Calculated properties

Calculations on NaNCO (Pm) with HSE yield an onset of strong absorption (10 per μm) of 6.485 eV, a reflectance at 589 nm of 6.236 %, a refractive index at 589 nm of 1.666, an extinction coefficient at 589 nm of 0.000, a refractive index at 193 nm of 2.498 and an extinction coefficient at 193 nm of 0.092. With rVV10, we obtain for C₁₂H₁₆CdN₂S₈ (C2/m, no. 12) ((010) biaxial strain, ε = +0.8%) a mean electron mass of 1.58 electron masses. Calculations on Cs₂TlPO₄ (Imm2, no. 44) with MACE-MPA-0 (machine-learned potential) (remark: without LO-TO splitting) yield a top optical phonon of 946 cm⁻¹. Calculations on BaAgSeF (P4/nmm, no. 129) with SevenNet-0 (machine-learned potential) yield an elastic constant C44 of 19.53 GPa, a Poisson's ratio (Hill average) of 0.339, a longitudinal speed of sound in a polycrystal of 3.321 km/s, a transverse speed of sound in a polycrystal of 1.641 km/s and an elastic Debye temperature of 192.2 K. With LAK, we obtain for CsVAs2O7 (C2) (+1.5% biaxial strain in the (010) plane) a largest spin moment on one atom of 1.860 μB. Calculations on CdZnSSe (R3m, no. 160) (fixed MgZnSSe cell) with LDA yield a lowest optical phonon at the zone centre (negative if imaginary) of 43.37 cm⁻¹. Experimentally, Bi2Se3 (R-3m) has a volume of 28.38 Å³/atom (diffraction). Calculations on Bi₂Se₃ (P3̄m1, no. 164) with rev-vdW-DF2 yield a volume of 29.8 Å³ per atom. Calculations on MgO₁₀ (P4/mmm, no. 123) with r2SCAN+D3(BJ) yield a computed band gap of 0.00 eV. Calculations on Fe₂CoNiB₄ (Pm, no. 6) (Pm ordering) with TM (remark: doubtful: it includes the strain energy of another functional's geometry) yield an energy relative to the Amm2 order of -4.055 meV/atom. Calculations on Pb₂ZrO₂Se₂ (I4/mmm, no. 139) (under uniaxial strain of +2% in the [110] direction) with GGA-PBEsol yield a computed band gap of 1.03 eV. With LAK, we obtain for LiHTe (Pmc2₁, no. 26) ((100) biaxial strain, ε = +2.25%) (remark: doubtful) a mean electron mass of 0.49 electron masses. With GGA-PBEsol, we obtain for Ta2Au3 (I4/mmm) a density of states within about 0.2 eV of the Fermi level of 0.583 states/eV per atom. Calculations on Li₄HF₃ (Pm3̄m, no. 221) with GGA-PBEsol (remark: without LO-TO splitting) yield a top optical phonon of 945 cm⁻¹. With GGA-PBEsol, we obtain for BaRuPF (P4/nmm, no. 129) (under uniaxial strain of -1% in the [100] direction) a volume of 18.9 Å³ per atom. Calculations on CoAg₇ (I4/mmm, no. 139) with LDA yield a computed band gap of 0.00 eV. With MS1, we obtain for YFeB (P4/nmm) (+3% biaxial strain in the (001) plane, other dimensions held) (remark: doubtful: it relaxed to a cell whose proportions differ from the given one's by over 8%) a net moment of 0.52 μB per atom.